First-principles data

Calculations on MgGa2Se4 in P-42m with r²SCAN (remark: without LO-TO splitting) yield a top zone-centre optical mode of 298 cm^-1.
With HSE06, we obtain for trigonal GaAlNAs in P3m1 (remark: without LO-TO splitting) a top zone-centre optical mode of 729 cm^-1.
Calculations on tetragonal HfNb2Al in P4/mmm with PET-OMAD-S (machine-learned potential) (remark: without LO-TO splitting) yield a top zone-centre optical mode of 320 cm^-1.
Calculations on Zn2Cu in P4/nmm with PBEsol (remark: without LO-TO splitting) yield a top zone-centre optical mode of 223 cm^-1.
Calculations on Ba4MgTe5 in I4/mmm with HSE06 (remark: without LO-TO splitting) yield a top zone-centre optical mode of 192 cm^-1.
With r²SCAN, we obtain for KAuC2 in P42/mmc (+1.2% biaxial strain in the (001) plane) (remark: without LO-TO splitting) a top zone-centre optical mode of 2004 cm^-1. Measurements on unstrained KAuC2 (P4/mmm) find a highest zone-centre phonon of 1997 cm⁻¹ (powder, Raman).
With rev-vdW-DF2, we obtain for tetragonal SrCu2Te2 in I4/mmm (remark: without LO-TO splitting) a top zone-centre optical mode of 150 cm^-1.
Calculations on Mg2La2Pd in I4/mmm with BEEF-vdW (remark: without LO-TO splitting) yield a top zone-centre optical mode of 216 cm^-1.